DFT results

PET-MAD-S 1.6+D3(BJ) (machine-learned potential) run on ordered BCl0.5Br2.5 [Pm], at 1 GPa finished: volume per atom = 27 A^3/atom
BEEF-vdW run on CoAu5In2Bi2 [P3m1] finished: volume per atom = 23 A^3/atom
r2SCAN run on PbSb2O6 [Pmma] finished: volume per atom = 14 A^3/atom [experiment: PbSb2O6 (P-31m): volume 14.54 Å³/atom (diffraction)]
PET-OMat-S (machine-learned potential) run on LaCo2B2 [I4/mmm] finished: volume per atom = 13 A^3/atom
optB86b-vdW run on FeSi-type CrGe, spins tetrahedral finished: net magnetization = 0.0 μ_B/atom
PBE0 run on Ga2AlN3 [P3m1], +1% biaxial strain in the (0001) plane finished: calculated E_gap = 4.5 eV [experiment: Ga2AlN3 (alloy, P63mc): band gap 4.09 eV (film, photoluminescence peak)]
PET-OMat-S (machine-learned potential) run on NiSi [Pmmn], +2.4% shear strain between [100] and [001] finished: energy difference ΔE with respect to the unstrained lattice = 2.732 meV atom⁻¹, τ = 3.116 GPa
HSE06 run on Rb2KAs [P63/mmc], +0.5% biaxial strain in the (0001) plane finished: a-axis lattice constant = 5.936 Å, c-axis lattice parameter = 10.87 Å, crystal density = 2.853 g/cm3, average nearest-neighbor distance = 3.517 Å, min. Rb–1NN distance = 3.608 Å, maximum distance from Rb to its first-shell neighbors = 3.884 Å
r2SCAN run on Sr3NiAs2O9 [P-3m1], on the lattice of Sr3NiSb2O9 finished: calculated E_gap = 0.0 eV
DD-RSH-CAM run on SrCaSb4O8 [Cm] finished: calculated E_gap = 4.7 eV
PBEsol run on CsBaP [F-43m] (remark: doubtful) finished: average ε_∞ = 7.807, isotropically averaged refractive index n(λ → ∞) = 2.794
M06-SX run on PtO2 [Pa-3] finished: calculated smallest valence-to-conduction band gap at the same k-point = 2.356 eV, hole effective mass (harmonic mean over directions) = 1.857 m₀
PBEsol run on SC16 GaAs [Pa-3], +2.4% biaxial strain in the (001) plane, other dimensions held finished: energy difference ΔE with respect to the unstrained lattice = 11.31 meV atom⁻¹, direction-averaged in-plane stress σ_ip (positive for tension) = 3.456 GPa
HSE12s run on Fe7Co [Fm-3m] finished: net magnetization = 3.0 μ_B/atom
r2SCAN run on orthorhombic perovskite CaVO3 finished: maximum distance from Ca to its first-shell neighbors = 2.619 Å
LDA run on ZrS2 [P-6m2] finished: density of states within about 0.2 eV of the Fermi energy = 0.298 states/eV per atom
PBEsol run on ScBi3Se2Te4 [Imm2] finished: density of states within about 0.2 eV of the Fermi energy = 0.478 states/eV per atom
r2SCAN+rVV10 run on ScMn2In4 [I4/mmm] finished: formation enthalpy = -0.2 eV atom⁻¹
r2SCAN+D3(BJ) run on C14H9I [Pnma], at 6 GPa finished: a-axis lattice constant = 22.58 Å, lattice parameter b = 8.679 Å, c-axis lattice parameter = 4.393 Å, crystal density = 2.347 g/cm3, average nearest-neighbor distance = 1.170 Å, min. H–1NN distance = 1.076 Å [experiment: C14H9I (Pnma): a = 23.161, b = 9.844, c = 4.833 Å (293 K, diffraction, on the paper's own axes)]
HSE06 run on SrZrO3 [R-3c] finished: calculated E_gap = 5.3 eV
PBEsol run on La3Ni2N6 [I4/mmm], at 6 GPa finished: calculated E_gap = 0.0 eV
PBEsol+DMFT run on CrV3P4 [Pm] finished: maximum dynamically screened moment of a d shell in the paramagnetic state = 0.315 Bohr magnetons, maximum short-time (τ = 0) d-shell moment = 1.965 Bohr magnetons, quasiparticle mass enhancement 1/Z = 1.313
PBEsol run on antiperovskite Ca3SnO [Pm-3m], +1.5% uniaxial strain along [111], other dimensions held finished: energy difference ΔE with respect to the unstrained lattice = 1.842 meV atom⁻¹, uniaxial stress (tension positive) = 1.911 GPa
PBEsol run on CrAu2 [I4/mmm] finished: volume per atom = 16 A^3/atom